Computed values

Calculations on Cs2HgO2 (I4/mmm) with CHGNet 0.3.0+D3(BJ) (machine-learned potential) yield an average volume per atom of 28.1 Å³/atom. Experiment gives Cs2HgO2 (I4/mmm) a volume of 27.46 Å³/atom (diffraction).

With PET-MAD-S 1.6 (machine-learned potential), we obtain for SiGe (C2/m) an average volume per atom of 21.4 Å³/atom.

With rev-vdW-DF2, we obtain for TiSnS2Se2 (Cm) an average volume per atom of 23.0 Å³/atom.

With PBEsol, we obtain for Zr2HfTiO8 (P1) an average volume per atom of 11.2 Å³/atom.

Calculations on BaSrCuO3 (Pmmn) with PBE yield an average volume per atom of 16.2 Å³/atom.

Calculations on zirconium nitride fluoride (ZrNF) (F-43m) with SevenNet-0+D3(BJ) (machine-learned potential) yield an average volume per atom of 11.7 Å³/atom.

With r2SCAN, we obtain for bismuth oxyselenide (Bi2O2Se) (I4/mmm) an average volume per atom of 18.7 Å³/atom. In experiments on it, the volume is 18.49 Å³/atom (diffraction).

With MACE-MPA-0 (machine-learned potential), we obtain for D022-TiGa3 an average volume per atom of 15.6 Å³/atom. Experimentally, TiGa3 (I4/mmm) has a volume of 15.75 Å³/atom (diffraction).